Calculated properties

DFT-PBEsol gives a free-standing 2D crystal of PtTe2 (uniaxial strain ε_xx = +1.5%, x ∥ shortest lattice vector) a harmonic mean of the directional hole effective masses of 0.459 m_0, a total energy per atom referenced to zero strain of 1.962 meV/atom and a uniaxial stress (tension positive) of 0.940 N/m.
DFT-PBE predicts that tetragonal Sr2NbRuO6 [P4/mbm, No. 127] (remark: doubtful: it includes the strain energy of another functional's geometry) has a total-energy difference E − E(ordered I4/m) of 27.16 meV/atom.
DFT-HSE06 predicts that BaCuSF [P4/nmm] (on the lattice of BaCuSeF) has a calculated band-gap energy of 2.7 eV. Experiment gives unstrained BaCuSF (P4/nmm) a band gap of 3.2 eV (optical measurement).
DFT-PBEsol gives Sn [Fm-3m] (remark: doubtful: the k-mesh, or the interpolation on it, may be too coarse) a ΔE (vs. I4/mmm phase) of 18.02 meV/atom.